Simulation summary

We ran DFT-PBEsol on SnSi5C6 (No. 156) and found that its CBM effective mass is 0.45 m_e.
When ordered PbSe0.5Te0.5 (No. 12) is calculated with DFT (LDA), the V/N is 29 Å³ per atom.
We ran DFT-PBEsol on ScTaO4 (P-4m2) and found that its mass density is 7.697 g/cm³, its mean nearest-neighbour distance is 2.015 Å, its a is 3.486 Å, its length of lattice vector c is 5.148 Å and its ⟨d⟩ from the Sc site to its 4 NNs is 2.052 Å.
When Pt3S2Se4 (P3m1) is calculated with DFT-PBEsol (remark: doubtful), the average DOS within approximately ±0.2 eV of the Fermi level is 0.209 states/eV per atom.
When yttrium gallium tin arsenide (Y2GaSn2As) (No. 38) is calculated with DFT-r2SCAN, the calculated energy band gap is 0.0 eV.
We ran optB88-vdW on Li3As (I4/mmm) (on the lattice of Li3Sb) (remark: without LO-TO splitting) and found that its top zone-centre optical mode is 295 cm-1.
When strontium hafnium zirconium oxide (Sr2HfZrO6) (No. 123) (external pressure of 2.5 GPa) is calculated with SevenNet-l3i5 (machine-learned potential), the V/N is 14 Å³ per atom.
When cubic double perovskite Ba2NaOsO6 is calculated with DFT-r2SCAN, the V/N is 14 Å³ per atom. When Ba2NaOsO6 (Fm-3m) is measured, the volume is 14.23 Å³/atom (diffraction).
We ran Stillinger-Weber (force field) on ordered CdS0.5Se0.5 (No. 31) and found that its V/N is 26 Å³ per atom.
When the Mn-Fe-Pt-Ni compound MnFe2Pt3Ni6 (No. 25) is calculated with DFT-PBE (remark: doubtful: it includes the strain energy of another functional's geometry), the formation energy per atom is -0.2 eV/atom.
We ran rVV10 on Sn3SiC2 (P3m1) and found that its V/N is 20 Å³ per atom.
When VSiC2 (No. 156) (ISPIN = 1) is calculated with DFT-PBE, the V/N is 11 Å³ per atom.